Compound; Symmetry; System; Theory; Remark; Result; experimental value
CuPt-ordered GaP₀.₅As₀.₅ (112̄0); -; d_slab = 9.8 Å; HSE06@PBE; -; calculated smallest valence-to-conduction band gap at the same k-point 1.810 eV; GaP0.5As0.5 (alloy, F-43m): smallest direct gap 2.04 eV (polycrystal, 1e+17 carriers per cm³, 300 K, electroreflectance)
ordered Si₀.₅Ge₀.₅O₂ (100); Cmmm; d_slab = 9.2 Å; PBE; -; E_surf 1.11 J m⁻²; -
InBP2; R3m; (11-20) surface, 5.5 Å film; PBE; -; "⟨dNN⟩ 2.088 Å; film thickness (nucleus to nucleus) 4.371 Å; shortest interatomic contact 1.912 Å"; -
Mo2Se3Te; P3m1; neutral Te interstitial, 24-atom cell, from the pure elements; PET-OMat-S+D3(BJ) (machine-learned potential); doubtful: the cells may differ in a second way, such as a distortion that only some of them made, so their differences needn't come from the stated change; formation energy 4.20 eV; -
CuPt-type In₀.₅Al₀.₅P; -; neutral H interstitial defect, 28-atom supercell, referenced to the pure elements; LDA; doubtful: it includes the strain energy of another functional's geometry; formation energy 1.49 eV; -
Ta₂Si₃C₅; R3m; -; PBEsol; -; DOS within ~0.4 eV of EF 0.304 states/eV per atom; -
Ga₂NAs; P3m1; neutral missing N atom, 36-atom host supercell; r2SCAN; doubtful: a label or description may not fit the structure that was computed; DOS within ~0.4 eV of EF 0.142 states/eV per atom; -
AgCuIn4; I422; (100) surface, 10.2 Å film; PBEsol; -; WF 4.05 eV; -
CoPt₂NiSi₂ (112̄0); R3m; d_slab = 7.7 Å; PET-OMat-S (machine-learned potential); -; E_surf 1.78 J m⁻²; -
Cs₃P₂Br₄Cl₅; P1; -; SevenNet-0 (machine-learned potential); -; volume per atom 36.8 Å³/atom; -
yttrium dialuminide (YAl₂); Fd3̄m; Zr at the Y position, sublattice concentration 1/8; MACE-MPA-0 (machine-learned potential); -; substitution energy 0.23 eV; -
PdNiSi₂ (010); P2₁/m; d_slab = 6.8 Å; LDA; doubtful: it includes the strain energy of another functional's geometry; E_surf 1.83 J m⁻²; -
In4Se3S; Pm; sheet, 1 layer; HSE06@PBE; doubtful; ionization energy 6.45 eV; -
Hf7ZrC8; P4/mmm; neutral C vacancy (site 3 of 4), 32-atom cell; PBE; -; DOS within ~0.4 eV of EF 0.191 states/eV per atom; -
epsilon-molybdenum(VI) oxide; -; -; HSE06@PBE; -; calculated electronic band gap 3.35 eV; MoO3 (Pnma): optical gap 3.1 eV (commercial sample, approximate, optical absorption edge)
tungsten disulfide (WS₂); P6₃/mmc; sheet, thickness of 4 layers; HSE06@PBE; -; ionization energy 5.27 eV; WS2 (R3m): ionisation energy 5.74 eV (film, 1 layer)
WMoS₂Se₂; Cm; sheet, thickness of 2 layers; PET-OMAD-S+D3(BJ) (machine-learned potential); -; energy of cleavage 0.90 J m⁻²; -
chalcopyrite copper aluminum disulfide; -; -; PET-OMat-S (machine-learned potential); -; formation energy per atom -0.82 eV per atom; -
BiGaTa₂Se₈; P2; sheet, 1-layer-thick film; PBE+D3(BJ); -; energy of cleavage 0.42 J m⁻²; -
NbMoS₃Se; P3m1; Br at the S position (site 1 of 3), sublattice concentration 1/12; optB88-vdW; doubtful: the cells may differ in a second way, such as a distortion that only some of them made, so their differences needn't come from the stated change; DOS within ~0.4 eV of EF 0.484 states/eV per atom; -
α-ZrSi; Pnma; (100) surface, 3.5 Å film; PBE; -; "⟨dNN⟩ 2.565 Å; film thickness (nucleus to nucleus) 2.007 Å; shortest interatomic contact 2.473 Å"; -
InPb₄Te₅ (110); I4/mmm; d_slab = 9.6 Å; r2SCAN; -; WF 4.26 eV; -
Ga₃BP₄; P4̄3m; -; PBEsol; doubtful; static k value 12.8; -
Ga4AlSb5; Imm2; -; LDA; -; volume per atom 27.9 Å³/atom; -